Calculated properties

| compound | symmetry | method | remark | ΔEf [eV/atom] | experiment |
|---|---|---|---|---|---|
| Al3PSb2 | I-4m2 | PET-OMat-S (machine-learned potential) | - | -0.25 | - |
| Zr2TiN | P63/mmc | r2SCAN meta-GGA | - | -0.93 | - |
| HgTe | F-43m | SCAN | - | -0.19 | formation enthalpy -33.9 kJ/mol (298 K) |
| half-Heusler MgCuBi | F-43m | DFT-LDA | - | -0.14 | - |
| LaGa2 | P6/mmm | r2SCAN+SOC | - | -0.82 | formation enthalpy -207.6 kJ/mol (298 K, direct synthesis calorimetry) |
| Lu2InN3 | P-3m1 | PET-MAD-S 1.6 (machine-learned potential) | - | -1.41 | - |
| AuCuIn | F-43m | DFT (PBE) | - | 0.09 | - |
| TlBiTe2 | R-3m | rev-vdW-DF2 | - | -0.31 | - |
| YAu2Sn | Fm-3m | DFT-LDA | - | -0.77 | - |
| TiW2 | I4/mmm | r2SCAN+rVV10 | - | -0.03 | - |
| TiNbCo6 | P-6m2 | r2SCAN meta-GGA | - | -0.03 | - |
| MgCu2Ge | Fm-3m | DFT-LDA | - | -0.05 | - |
| TiWRuC | P-6m2 | DFT (PBEsol) | - | -0.38 | - |
| TaNb2 | I4/mmm | r2SCAN meta-GGA | - | 0.00 | - |
| Sc2PC2 | I4/mmm | r2SCAN+rVV10 | - | -0.61 | - |
| Hg4TeS3 | P-43m | r2SCAN meta-GGA | doubtful: it includes the strain energy of another functional's geometry | -0.22 | - |
| NbRu2Al | P4/mmm | DFT (PBE) | - | -0.58 | - |
| Cu3Au-type Ni3Sn | - | r2SCAN meta-GGA | doubtful: it includes the strain energy of another functional's geometry | -0.13 | Ni3Sn (LT, P63/mmc): formation enthalpy -99.6 kJ/mol (298 K, nominal composition Ni0.74Sn0.26, tin solution calorimetry) |
| IrS2 | P42/mnm | SevenNet-0 (machine-learned potential) | - | -0.32 | IrS2 (Pnma): formation enthalpy -133.1 kJ/mol (298.15 K) |
| TiMo2 | I4/mmm | r2SCAN meta-GGA | - | -0.15 | - |
| BaSr3N2Br2 | Pm | PET-OMAD-S (machine-learned potential) | - | -1.39 | - |
| rock-salt ScSb | Fm-3m | DFT-LDA | - | -1.03 | formation enthalpy -224 kJ/mol, or -1.161 eV/atom (298 K, direct synthesis calorimetry) |
| CaCd2Sb2 | P-3m1 | DFT (PBEsol) | - | -0.45 | - |
| TiRuNiSi2 | I-4m2 | AM05 | doubtful: it includes the strain energy of another functional's geometry | -0.64 | - |